Calculated properties

zinc-blende mercury telluride; PBE+D3(BJ); cell volume per atom 35.0 A^3/atom [experiment: volume = 33.50 Å³/atom (diffraction)]
C3 Hf1 Mo1 Ta1 (space group C2/c); PET-MAD-S 1.6 (machine-learned potential); E_f -0.62 eV/atom
TiWCo4 (space group F-43m); MACE-MPA-0 (machine-learned potential); E_f -0.12 eV/atom
As3 Bi1 Cu4 S4 (space group Pm); GGA-PBEsol; E_f -0.16 eV/atom